Simulation summary

With PET-MAD-S 1.6 (machine-learned potential), we obtain for Cd<sub>4</sub>STe<sub>3</sub> [Pmm2] (remark: without LO-TO splitting) a maximum zone-center phonon frequency (no LO-TO splitting) of 245 cm-1. Calculations on cinnabar-type HgO with BLYP+D3 (remark: without LO-TO splitting) yield a maximum zone-center phonon frequency (no LO-TO splitting) of 498 cm-1. With PET-OMat-S (machine-learned potential), we obtain for Ni4NbWAl6 [C2/m] (remark: without LO-TO splitting) a maximum zone-center phonon frequency (no LO-TO splitting) of 430 cm-1. With PBEsol, we obtain for L21 Co<sub>2</sub>MnSb (P = 1.5 GPa) (remark: without LO-TO splitting) a maximum zone-center phonon frequency (no LO-TO splitting) of 244 cm-1. Calculations on Hf<sub>2</sub>Sn<sub>3</sub>S<sub>10</sub> [P-3m1] with MACE-MPA-0+D3(BJ) (machine-learned potential) (remark: without LO-TO splitting) yield a maximum zone-center phonon frequency (no LO-TO splitting) of 351 cm-1. Calculations on ScHf3N2S2 [P3m1] with SevenNet-0 (machine-learned potential) (remark: without LO-TO splitting) yield a maximum zone-center phonon frequency (no LO-TO splitting) of 369 cm-1. Calculations on ZnHg<sub>4</sub>Te<sub>5</sub> [R3m] with PBEsol (remark: without LO-TO splitting) yield a maximum zone-center phonon frequency (no LO-TO splitting) of 177 cm-1. With r2SCAN, we obtain for Ca<sub>2</sub>LaNbO<sub>6</sub> [R-3] (remark: without LO-TO splitting) a maximum zone-center phonon frequency (no LO-TO splitting) of 743 cm-1. With PBEsol, we obtain for MgTaIr<sub>2</sub> [Fm-3m] (remark: without LO-TO splitting) a maximum zone-center phonon frequency (no LO-TO splitting) of 325 cm-1. With PBEsol, we obtain for CuGeP2 [I-42d] (+2% biaxial strain in the (001) plane, other dimensions held) (remark: without LO-TO splitting) a maximum zone-center phonon frequency (no LO-TO splitting) of 337 cm-1. With r2SCAN, we obtain for BaPdCuGa [R3m] ((0001) in-plane biaxial strain of +1.5%) (remark: without LO-TO splitting) a maximum zone-center phonon frequency (no LO-TO splitting) of 185 cm-1. With r²SCAN+rVV10, we obtain for Ge<sub>2</sub>TeSe<sub>4</sub>S<sub>2</sub> [C2] (-3% strain applied along the [010] axis) (remark: without LO-TO splitting) a maximum zone-center phonon frequency (no LO-TO splitting) of 326 cm-1. Calculations on ZnBiI [Cmcm] with LDA (remark: without LO-TO splitting) yield a maximum zone-center phonon frequency (no LO-TO splitting) of 199 cm-1. Calculations on Pd<sub>4</sub>Au [C2/m] with PET-OMat-S (machine-learned potential) (remark: without LO-TO splitting) yield a maximum zone-center phonon frequency (no LO-TO splitting) of 202 cm-1. Calculations on TiWCoCu [Pmmm] with r2SCAN (remark: without LO-TO splitting) yield a maximum zone-center phonon frequency (no LO-TO splitting) of 335 cm-1. Calculations on KCaBr<sub>3</sub> [Cmcm] ((001) in-plane biaxial strain of -0.75%) with HSE06 (remark: without LO-TO splitting) yield a maximum zone-center phonon frequency (no LO-TO splitting) of 212 cm-1. Calculations on Cs<sub>4</sub>TeSe [P4/mmm] with vdW-DF-cx (remark: without LO-TO splitting) yield a maximum zone-center phonon frequency (no LO-TO splitting) of 103 cm-1. Calculations on CuScGeS<sub>4</sub> [I-4] with r2SCAN (remark: without LO-TO splitting) yield a maximum zone-center phonon frequency (no LO-TO splitting) of 376 cm-1. Calculations on Al<sub>3</sub>VO<sub>4</sub>Cl<sub>4</sub> [Fmm2] with HSE06+D3(BJ) (remark: without LO-TO splitting) yield a maximum zone-center phonon frequency (no LO-TO splitting) of 793 cm-1. With HSE06, we obtain for CuAl2-type In<sub>2</sub>Cu [I4/mcm] (sheared by +3% between the [001] and [100] axes) (remark: without LO-TO splitting) a maximum zone-center phonon frequency (no LO-TO splitting) of 168 cm-1. Calculations on Sr2Mg3O5 [Immm] with r2SCAN (remark: without LO-TO splitting) yield a maximum zone-center phonon frequency (no LO-TO splitting) of 605 cm-1. Calculations on InTaO<sub>4</sub> [C2/m] with r2SCAN (remark: without LO-TO splitting) yield a maximum zone-center phonon frequency (no LO-TO splitting) of 962 cm-1. As measured, InTaO4 (P2/c) has a highest zone-centre phonon of 829 cm⁻¹ (powder, Raman scattering). Calculations on In<sub>5</sub>AlP<sub>6</sub> [R3] with PBEsol (remark: without LO-TO splitting) yield a maximum zone-center phonon frequency (no LO-TO splitting) of 398 cm-1. Calculations on CuIn<sub>4</sub>AlSe<sub>8</sub> [P-42m] with r2SCAN (remark: without LO-TO splitting) yield a maximum zone-center phonon frequency (no LO-TO splitting) of 362 cm-1. With PET-OMat-S (machine-learned potential), we obtain for NaLi<sub>2</sub>LaSb<sub>2</sub> [P-3m1] (remark: without LO-TO splitting) a maximum zone-center phonon frequency (no LO-TO splitting) of 335 cm-1. Calculations on Sn2HfO4 [P42/mbc] (on the lattice of Sn2TiO4) with r2SCAN (remark: without LO-TO splitting) yield a maximum zone-center phonon frequency (no LO-TO splitting) of 703 cm-1. Calculations on CuIn2AsSe2 [I-4m2] (+3% biaxial strain in the (001) plane) with PBEsol+SOC (remark: without LO-TO splitting) yield a maximum zone-center phonon frequency (no LO-TO splitting) of 214 cm-1. With PET-OMat-S (machine-learned potential), we obtain for VIrSn [F-43m] (remark: without LO-TO splitting) a maximum zone-center phonon frequency (no LO-TO splitting) of 195 cm-1. With optB88-vdW, we obtain for RbAlSi [P-6m2] (remark: without LO-TO splitting) a maximum zone-center phonon frequency (no LO-TO splitting) of 427 cm-1. With HSE06+D3, we obtain for F [C2/m] (P = 3 GPa) (remark: without LO-TO splitting) a maximum zone-center phonon frequency (no LO-TO splitting) of 1106 cm-1. Calculations on GeSi<sub>4</sub>C<sub>4</sub>Sn [I-4] with vdW-DF2 (remark: without LO-TO splitting) yield a maximum zone-center phonon frequency (no LO-TO splitting) of 686 cm-1. Calculations on CdCu<sub>4</sub>S<sub>4</sub>Se [R3m] with PET-MAD-S 1.6 (machine-learned potential) (remark: without LO-TO splitting) yield a maximum zone-center phonon frequency (no LO-TO splitting) of 319 cm-1.